Calculated properties

| formula | symmetry | case | observed | method | remark | result |
|---|---|---|---|---|---|---|
| tetragonal Zn4CsP3 | P4/mmm | point defect Cd_Zn, 1/16 substitution | - | r2SCAN meta-GGA | - | a-axis lattice constant 4.085 Å; lattice constant c 10.44 Å; average distance from the dopant site to its 4 nearest neighbors 2.605 Å; relative change in volume per atom 1.540 % |
| rhombohedral GaPdO2 (11-20) surface | R-3m | slab thickness = 4.4 Å | - | vdW-DF3-opt2 | doubtful: it includes the strain energy of another functional's geometry | surface energy per unit area 1.51 J m⁻² |
| trigonal PtTaSe2Te2 | P-3m1 | point defect v_Se⁰, 24-atom supercell | - | DFT-LDA | - | DOS near EF (about ±0.4 eV) 0.495 states/eV per atom |
| orthorhombic BiCuCa | Pnma | point defect v_Bi⁰, 24-atom supercell | - | DFT (PBEsol) | - | theoretical highest occupied to lowest unoccupied eigenvalue gap 0.000 eV |
| rhombohedral Ga3InLa4 (11-20) surface | R-3m | slab thickness = 8.0 Å | - | HSE06 hybrid DFT | - | theoretical VBM–CBM gap 0.00 eV |
| hexagonal AlCu2Hf | P6_3/mmc | - | - | vdW-DF3-opt1 | - | DOS near EF (about ±0.4 eV) 0.369 states/eV per atom |
| InSb-I | - | - | band gap 0.17 eV (ZnS type, 298 K) | B3LYP | doubtful | theoretical largest Eg near the Fermi energy 0.731 eV |
| tetragonal PtCuCaGe2 | I-4m2 | point defect Sr_Ca, 1/5 substitution | - | r2SCAN+D3(BJ)-ATM | - | DOS near EF (about ±0.4 eV) 0.420 states/eV per atom |
| rhombohedral ScCl | R-3m | - | - | HSE06+D3(BJ) | - | theoretical VBM–CBM gap 0.00 eV |
| α-cristobalite SiO2 (001) surface | P4_12_12 | slab thickness = 5.3 Å | SiO2 (phase not stated): electron affinity 0.9 eV | r2SCAN+rVV10 | - | EA 4.10 eV |
| CaIrFeGe2 | I-4m2 | Zn substituting for Fe, 1 in 5 | - | r2SCAN meta-GGA | - | DOS near EF (about ±0.4 eV) 0.514 states/eV per atom; spin polarization around the Fermi energy -7.90 %; net spin magnetization integrated over the cell 10.94 Bohr magnetons; maximum local spin moment 2.805 Bohr magnetons |
| orthorhombic TiLaO3 (100) surface | - | slab thickness = 5.6 Å | bulk TiLaO3 (Pnma): band gap 0.2 eV (300 K, optical conductivity) | r2SCAN+D3(BJ)-ATM | - | theoretical VBM–CBM gap 0.00 eV |
| hexagonal Al3CuPd2La3 | P-62m | - | - | OFR2 | - | DOS near EF (about ±0.2 eV) 0.574 states/eV per atom |
| Y4RuCu2Zn | R-3m | (11-20) surface, 7.3 Å film | - | MACE-MPA-0 (machine-learned potential) | - | surface energy per unit area 0.99 J m⁻² |
| tetragonal Al4MgLi3 | P-4m2 | - | - | r2SCAN meta-GGA | - | DOS near EF (about ±0.4 eV) 0.301 states/eV per atom |
| tetragonal CuZrGe2 | P4/nmm | point defect Pd_Cu, 1/8 substitution | - | r2SCAN meta-GGA | - | ΔE_sub -0.31 eV |